Calculated properties

| crystal | space group | case | method | remark | result | experiment |
|---|---|---|---|---|---|---|
| monoclinic AgIn₂MnSSe₃ | Cm | - | r2SCAN meta-GGA | - | DOS near EF (about ±0.4 eV) 0.299 states/eV per atom; degree of spin polarisation around EF -43.23 %; largest single-site spin moment (m_max) 4.174 μ_B | - |
| trigonal AgInP₂Se₆ | P-31c | - | HISS | - | calculated bandgap energy 1.9 eV | - |
| Zn2PN3 | Cmc21 | Ni substituting for P, 12.5% Ni | r2SCAN meta-GGA | - | lattice constant a 9.331 angstrom; unit-cell parameter b 5.431 angstrom; lattice parameter c 4.988 angstrom; average distance from the impurity site to the 4 nearest atoms 1.811 angstrom; ΔV_atom/V_atom 0.873 % | - |
| rhombohedral lanthanum yttrium selenide LaY₄Se₅ | R-3m | neutral Se interstitial, 30-atom cell, chemical potentials of the pure elements | DFT (PBEsol) | - | defect formation enthalpy ΔHf 1.5 eV | - |
| rhombohedral lanthanum rhodium selenide La₂RhSe | R-3m | S replacing Se, site fraction 1/7 | r2SCAN meta-GGA | - | lattice constant a 4.176 angstrom; lattice parameter c 21.92 angstrom; average distance from the impurity site to the 6 nearest atoms 3.080 angstrom; ΔV_atom/V_atom -0.687 % | - |
| monoclinic strontium bismuth oxide SrBiO₃ | C2/c | Pb replacing Bi (site 2 of 2), site fraction 1/8 | vdW-DF-cx | - | calculated largest energy gap near the Fermi level 0.281 eV; calculated HOMO-LUMO gap 0.000 eV | - |
| CaWO4 | I41/a | Y substituting for Ca, 25% Y | r2SCAN meta-GGA | - | net spin magnetisation per cell 1 μ_B; largest single-site spin moment (m_max) 0.353 μ_B | - |
| hexagonal Sc-Pd-Al-Ga compound Sc₃Pd₂Al₃Ga | P-6 | - | HSE06 hybrid DFT | - | calculated bandgap energy 0.0 eV | - |
| trigonal silver thioaluminate | P3m1 | - | DFT (PBEsol) | - | bulk modulus K 88 GPa | - |
| AuSnBi | F-43m | (110) surface, 7.2 Å film | DFT (PBEsol) | - | DOS near EF (about ±0.2 eV) 0.342 states/eV per atom | - |
| orthorhombic Pb₄SSe₅Sn₄Te₂ | Fmm2 | - | Hartree-Fock | doubtful: it includes the strain energy of another functional's geometry | mixing energy relative to Pb₂Sn₂S₃Te and Pb₂Sn₂Se₃Te in the Pmm2 structure 3.018 meV atom⁻¹ | - |
| wurtzite-stannite Cu₂GeHgS₄ | - | Si replacing Ge, site fraction 1/4 | PET-OMAD-S (machine-learned potential) | - | substitution energy E_sub -0.8 eV | - |
| monoclinic zirconium niobium carbide Zr₅NbC₆ | C2/m | Si replacing C (site 2 of 2), site fraction 1/18 | r2SCAN meta-GGA | - | lattice constant a 5.774 angstrom; unit-cell parameter b 9.984 angstrom; lattice parameter c 5.768 angstrom; average distance from the impurity site to the 6 nearest atoms 2.494 angstrom; ΔV_atom/V_atom 2.651 % | - |
| tetragonal V-W-Ru compound V₅W₄Ru | P4/mmm | (101) facet, film thickness 8.9 Å | AM05 | - | work function φ 3.2 eV | - |
| CaRu2O6 | P-31m | - | DFT (PBEsol) | - | stiffness matrix element C44 41.58 GPa; νH 0.317; longitudinal sound speed in the polycrystalline material 5.660 km s⁻¹; transverse sound velocity vt of the polycrystalline aggregate 2.928 km s⁻¹; Debye temperature ΘD from the average sound velocity 421.9 K | - |
| monoclinic Ta-W-Mo compound TaW₄Mo | P2₁/m | neutral W-site vacancy (next to 3 Mo and 5 W), supercell of 24 atoms | HSE06 hybrid DFT | - | DOS near EF (about ±0.4 eV) 0.470 states/eV per atom | - |
| BaPt2Zn2 | I4/mmm | K substituting for Ba, 1 in 5 | r2SCAN+SOC | - | substitution energy E_sub 1.8 eV | - |
| tetragonal zirconium germanide Zr₂Ge | I4/mcm | - | r2SCAN meta-GGA | - | E_f -0.8 eV atom⁻¹ | - |
| hexagonal Sc-Zr-Zn compound ScZr₂Zn₆ | P6/mmm | (10-10) facet, film thickness 12.8 Å | HSE06 hybrid DFT | doubtful: it includes the strain energy of another functional's geometry | surface energy σ 1.8 J/m2 | - |
| orthorhombic sodium copper zirconium sulfide NaCuZrS₃ | Cmcm | - | r2SCAN meta-GGA | - | lattice constant a 3.705 angstrom; unit-cell parameter b 12.96 angstrom; lattice parameter c 9.787 angstrom | a = 3.688, b = 12.838, c = 9.726 Å (single crystal, single-crystal X-ray diffraction, on the paper's own axes) |
| hexagonal Na₂SSe | P6₃mc | - | DFT (PBEsol) | - | E_f -0.8 eV atom⁻¹ | - |
| tetragonal Mo-Pt-Ni compound MoPtNi₂ | I4/mmm | - | DFT (PBEsol) | - | DOS near EF (about ±0.4 eV) 0.852 states/eV per atom | - |
| monoclinic Co₃Ge₃PdSi | Cm | (010) facet, film thickness 8.9 Å | r2SCAN meta-GGA | doubtful: the cell's symmetry or starting geometry may have kept it from a lower structure | surface energy σ 1.5 J/m2 | - |
| orthorhombic silver tetrathioarsenate | Pmn2₁ | (100) facet, film thickness 11.6 Å | HSE06 hybrid DFT | - | calculated Eg^dir 2.281 eV | - |